RbK2AuSi4 in Pmmn, #59; r2SCAN+rVV10 (remark: without LO-TO splitting); highest phonon wavenumber at q = 0 (without LO–TO splitting) 470 cm^-1
P4N4Br8 in I-4, #82; r2SCAN+rVV10 (remark: without LO-TO splitting); highest phonon wavenumber at q = 0 (without LO–TO splitting) 1222 cm^-1
CdIn2Se4 in I-42m; r2SCAN+rVV10 (remark: without LO-TO splitting); highest phonon wavenumber at q = 0 (without LO–TO splitting) 218 cm^-1
Be2(SO4)F2 in C2, #5; r2SCAN meta-GGA (remark: without LO-TO splitting); highest phonon wavenumber at q = 0 (without LO–TO splitting) 1199 cm^-1
RbK3O2 in P-4m2, #115; r2SCAN meta-GGA (remark: without LO-TO splitting); highest phonon wavenumber at q = 0 (without LO–TO splitting) 305 cm^-1
HT-CuCN in R3m, #160; r2SCAN meta-GGA (remark: without LO-TO splitting); highest phonon wavenumber at q = 0 (without LO–TO splitting) 2201 cm^-1
SnP4F2 in Pm, #6; r2SCAN+rVV10 (remark: without LO-TO splitting); highest phonon wavenumber at q = 0 (without LO–TO splitting) 468 cm^-1
PbVF7 in Pm, #6; r2SCAN+U (remark: without LO-TO splitting); highest phonon wavenumber at q = 0 (without LO–TO splitting) 715 cm^-1
LaCoO3 in P-1, #2; PBEsol+U (remark: without LO-TO splitting); highest phonon wavenumber at q = 0 (without LO–TO splitting) 668 cm^-1 [expt.: LaCoO3 (R-3c): highest zone-centre phonon = 677 cm⁻¹ (Raman)]
Bi3O4I in P4/mmm, #123; r2SCAN+D4 (remark: without LO-TO splitting); highest phonon wavenumber at q = 0 (without LO–TO splitting) 498 cm^-1
NiRe2O8 in P-3m1, #164; PBE+U+D3 (remark: without LO-TO splitting); highest phonon wavenumber at q = 0 (without LO–TO splitting) 1022 cm^-1
PNH2Br3 in P-1, #2; r2SCAN+D4 (remark: without LO-TO splitting); highest phonon wavenumber at q = 0 (without LO–TO splitting) 3450 cm^-1